formula; symmetry; case; functional; remark; result; observed
triclinic ScGaNb₂O₈; P1̄, #2; under biaxial strain of +1.5% in the (010) plane; r2SCAN meta-GGA; -; theoretical smallest valence-to-conduction band gap at the same k-point 3.668 eV; -
AgHBr2; I4/mcm; -; DD-RSH-CAM; -; theoretical smallest valence-to-conduction band gap at the same k-point 3.597 eV; -
orthorhombic KInTe; Cmcm, #63; -; HSE06 hybrid DFT; -; theoretical smallest valence-to-conduction band gap at the same k-point 0.382 eV; -
monoclinic Pb₂Se₃; C2/c, #15; in the Pb₂Te₃ lattice; M06-SX; -; theoretical smallest valence-to-conduction band gap at the same k-point 1.397 eV; -
C10H18Br2N4S2Sn; P-1; at 2 GPa; DFT-LDA; -; theoretical smallest valence-to-conduction band gap at the same k-point 3.410 eV; -
orthorhombic hafnium(IV) nitride; Pnma, #62; -; DFT-LDA; -; theoretical smallest valence-to-conduction band gap at the same k-point 0.894 eV; Hf3N4 (I-43d): band gap 1.8 eV (at an unstated temperature, by x-ray absorption and emission)
tetragonal SrCu₂O₂; I4₁/amd, #141; -; mBJ; -; theoretical smallest valence-to-conduction band gap at the same k-point 2.154 eV; band gap 3.3 eV (298 K)
monoclinic C₅OsSe₅; C2/c, #15; in the C₅FeSe₅ lattice; r2SCAN0; -; theoretical smallest valence-to-conduction band gap at the same k-point 2.667 eV; -
monoclinic C₃₈H₂₂; P2₁/c, #14; -; r2SCAN+D3(BJ); -; theoretical smallest valence-to-conduction band gap at the same k-point 1.482 eV; -
GeSn2S3Se3; R3; on the lattice of HfSn2S3Se3; HSE06 hybrid DFT; -; theoretical smallest valence-to-conduction band gap at the same k-point 1.641 eV; -
tetragonal tantalum dioxide; I4₁/a, #88; sheared by +4.5% between the [110] and [001] axes; DFT (PBEsol); -; theoretical smallest valence-to-conduction band gap at the same k-point 0.538 eV; TaO2 (P42/mnm): band gap 0.3 eV (film, spectroscopic ellipsometry)
Cs2RbKCd4Sb4; C2/m; at 4 GPa; HSE06 hybrid DFT; -; theoretical smallest valence-to-conduction band gap at the same k-point 1.123 eV; -
monoclinic Mg₂HfZrN₄; P2/m, #10; under biaxial strain of -2% in the (001) plane; r2SCANh; -; theoretical smallest valence-to-conduction band gap at the same k-point 1.981 eV; -
trigonal copper(I) vanadate; P3̄m1, #164; -; HSE06+D3(BJ); -; theoretical smallest valence-to-conduction band gap at the same k-point 2.245 eV; Cu3VO4 (I-42m): optical gap 1.17 eV (roughly, at an unstated temperature, by diffuse reflectance, on a powder)
monoclinic AsSeF; P2₁, #4; -; HISS; -; "theoretical smallest valence-to-conduction band gap at the same k-point 2.630 eV; harmonic mean of the directional hole effective masses 0.771 m₀"; -
α-tellurium dioxide; P4₁2₁2, #92; under biaxial strain of +3% in the (001) plane; r2SCAN meta-GGA; -; theoretical smallest valence-to-conduction band gap at the same k-point 3.352 eV; unstrained TeO2 (alpha-TeO2 (paratellurite), P41212): smallest direct gap 3.79 eV (powder, diffuse reflectance spectroscopy)
antifluorite rubidium oxide; Fm3̄m, #225; under 2 GPa pressure; r2SCAN meta-GGA; -; theoretical smallest valence-to-conduction band gap at the same k-point 2.790 eV; -
monoclinic Ag₃P₁₁; Cm, #8; under 3 GPa pressure; HSE06 hybrid DFT; -; theoretical smallest valence-to-conduction band gap at the same k-point 1.883 eV; -
tetragonal RuIn₃; P4₂/mnm, #136; +1% [100] uniaxial strain; HSE06 hybrid DFT; -; "theoretical smallest valence-to-conduction band gap at the same k-point 1.125 eV; E(ε) − E(0) 0.815 meV atom⁻¹; uniaxial stress (tension positive) 1.253 GPa"; -
trigonal BaAl₂Sn₂O₈; P3̄, #147; -; GW (G0W0 from PBEsol); -; theoretical smallest valence-to-conduction band gap at the same k-point 5.107 eV; -
C2H3P; Cmc21; -; PBEsol+D3(BJ); -; theoretical smallest valence-to-conduction band gap at the same k-point 2.768 eV; -
tetragonal Ta₄Ir₅P₅; I4̄, #82; -; DFT-LDA; -; theoretical smallest valence-to-conduction band gap at the same k-point 1.050 eV; -
α-cristobalite GeO2; P41212; -2.4% uniaxial strain along [110], other dimensions held; HSE06 hybrid DFT; -; "theoretical smallest valence-to-conduction band gap at the same k-point 5.334 eV; harmonic mean of the directional hole effective masses 2.549 m₀"; unstrained GeO2 (rutile, P42/mnm): band gap 4.68 eV
triclinic C₆H₄ClNO₂; P1̄, #2; under 1.5 GPa pressure; rVV10; -; theoretical smallest valence-to-conduction band gap at the same k-point 3.229 eV; -
monoclinic C₈H₈BrNSe₂; P2₁, #4; -; rVV10; -; theoretical smallest valence-to-conduction band gap at the same k-point 1.441 eV; -
trigonal MgCdZn₄O₆; P3, #143; -; evGW@r2SCAN; -; theoretical smallest valence-to-conduction band gap at the same k-point 3.293 eV; -
Ge4STe3; R3m; -; DFT (PBEsol); doubtful: the gap is so narrow that the bands may be crossed or inverted; theoretical smallest valence-to-conduction band gap at the same k-point 0.150 eV; -
tetragonal LiCuBi₂O₂S₂; P4̄m2, #115; -; PBEsol+D3(BJ); -; theoretical smallest valence-to-conduction band gap at the same k-point 0.755 eV; -
trigonal Ca₂Al₂Te₅; P3̄m1, #164; -; HSE06+D3(BJ); -; theoretical smallest valence-to-conduction band gap at the same k-point 1.090 eV; -
monoclinic Sr₅Te₄Se; C2/m, #12; -; HSE03; -; theoretical smallest valence-to-conduction band gap at the same k-point 2.806 eV; -
LaH2I; R-3m; -; vdW-DF2; -; theoretical smallest valence-to-conduction band gap at the same k-point 2.677 eV; -
hexagonal CsScS₂; P6₃/mmc, #194; under 0.5 GPa pressure; vdW-DF3-opt2; -; theoretical smallest valence-to-conduction band gap at the same k-point 2.452 eV; -